Simulation summary

Formula & Space group & Case & expt. & Theory & Remark & Result \\
\hline
TaWN2 & P-6m2 & - & - & PBEsol & - & calculated density 15.77 g cm⁻³; average nearest-neighbor distance ⟨dNN⟩ 2.192 angstrom; a-axis length 2.886 angstrom; c 5.731 angstrom; average of the 6 shortest interatomic distances from the Ta site 2.210 angstrom \\
Ba2BiTaO6 & R-3 & -1.6% biaxial strain in the (0001) plane & - & SevenNet-0+D3(BJ) (machine-learned potential) & - & volume per atom 16 Å³/atom \\
CdAl2S4 & Fd-3m & on the lattice of ZnAl2S4 & - & PBEsol & - & polycrystalline shear modulus in the Voigt-Reuss-Hill approximation 31.60 GPa; E_Hill 87.38 GPa; elastic stiffness constant C11 142.7 GPa; elastic stiffness constant C12 114.6 GPa; elastic stiffness constant C44 53.91 GPa \\
SrTiO3 & Amm2 & - & SrTiO3 (Pm-3m): band gap 3.2 eV (powder, photoelectrochemical photocurrent spectrum) & PBE+U & - & calculated bandgap energy 2.2 eV \\
Zn₂SSe & P-4m2 & - & - & PBEsol & - & volume per atom 21 Å³/atom \\
PbSrTi₂O₆ & I-42m & cell parameters taken from PbSrSn₂O₆ & - & r2SCAN & - & calculated smallest direct gap 2.036 eV \\
CeYCo₄Si₄ & C2/m & - & - & LDA & doubtful & density of states within about 0.2 eV of the Fermi energy 0.862 states/eV per atom \\
Pb₂Hg₃Se₅ & I-4m2 & - & - & PET-MAD-S 1.6 (machine-learned potential) & - & lowest zone-centre optic mode frequency (negative when imaginary) -32.39 1/cm \\
Y₂Pt₂SiTe & R3m & - & - & PET-OMat-S (machine-learned potential) & - & lowest zone-centre optic mode frequency (negative when imaginary) 48.51 1/cm \\
Y₂Sc₃N₅ & I4/mmm & - & - & PET-OMat-S (machine-learned potential) & - & volume per atom 13 Å³/atom \\
Ag₃Cu₃Sn₂ & Pm & - & - & LDA & - & density of states within about 0.2 eV of the Fermi energy 0.260 states/eV per atom \\
LaRuSi & P4/nmm & (001) in-plane biaxial strain of -3% & - & PBEsol & - & calculated bandgap energy 0.0 eV \\